DFT results

Measurements on InSe (P-6m2) find a band gap of 1.31 eV (4 K, near-band-edge photoluminescence peak).
Q: What does PBE0 give for epsilon-InSe (space group P-6m2)?
A: The calculated direct band gap is 1.598 eV.

Task: estimate the PBE+D3 result for Na4PNI2 (space group P3m1, #156) (remark: doubtful: it includes the strain energy of another functional's geometry).
Answer: E_form -0.80 eV atom⁻¹

In the lab, TaSe2 (P63/mmc) shows a band gap of 0 eV (a metal, no gap).
Q: What does optB88-vdW give for TaSe2 (space group P63/mmc, #194)?
A: The calculated band-gap energy is 0.00 eV.

Q: What does PBEsol give for NaKTa2O6 (space group R3, #146) (at 2 GPa)?
A: The electron effective mass is 0.42 m0.

Q: What does PBEsol give for GeSb2Se4 (space group I-4m2, #119)?
A: The unit-cell parameter a is 5.649 angstrom, the cell length c is 11.14 angstrom, the crystallographic density Dx is 5.903 g/cm^3, the average nearest-neighbor distance ⟨dNN⟩ is 2.791 angstrom, the minimum first-shell distance around Ge is 2.747 angstrom and the d_max from Ge to its first coordination shell is 2.825 angstrom.

Q: What does rev-vdW-DF2 give for GaBN2 (space group Pmm2, #25) (remark: doubtful)?
A: The direction-averaged hole mass mh (harmonic mean) is 0.680 m0.

Q: What does PET-OMat-S (machine-learned potential) give for TaSiC2 (space group P3m1, #156)?
A: The softest optical mode frequency at q = 0 (negative if unstable) is 45.71 1/cm.

Measurements on CdH2O2 (P-3m1) find a = 3.48, c = 4.67 Å (CdI2 type) and a density of 4.79 g/cm³ (given as specific gravity).
Task: estimate the r²SCAN+rVV10 result for CdH2O2 (space group P-3m1, #164).
Answer: unit-cell parameter a 3.511 angstrom, cell length c 4.551 angstrom, crystallographic density Dx 5.006 g/cm^3, average nearest-neighbor distance ⟨dNN⟩ 1.238 angstrom, minimum first-shell distance around O 0.969 angstrom and d_max from O to its first coordination shell 0.969 angstrom

Task: estimate the PBE result for InAlSb2 (space group R3m, #160).
Answer: E_form -0.13 eV atom⁻¹

Task: estimate the PBEsol result for Sc2AlN3 (space group P-3m1, #164) (-1.6% uniaxial strain along [0001]) (remark: without LO-TO splitting).
Answer: top zone-centre optical mode 704 1/cm

Q: What does PBE give for Ga2Al3P3As2 (space group Cm, #8) (-3% biaxial strain in the (100) plane)?
A: The unit-cell parameter a is 13.14 angstrom, the cell length b is 3.841 angstrom, the cell length c is 9.406 angstrom, the crystallographic density Dx is 3.658 g/cm^3, the average nearest-neighbor distance ⟨dNN⟩ is 2.365 angstrom and the minimum first-shell distance around Al is 2.350 angstrom.

Q: What does PBE give for ZrMo3Fe3Si6 (space group Cmm2, #35) (remark: not the ground state)?
A: The average DOS within approximately ±0.4 eV of the Fermi level is 0.641 states/eV per atom, the DOS spin polarization near EF is -14.56 % and the maximum spin magnetic moment on a single atom is 2.018 Bohr magnetons.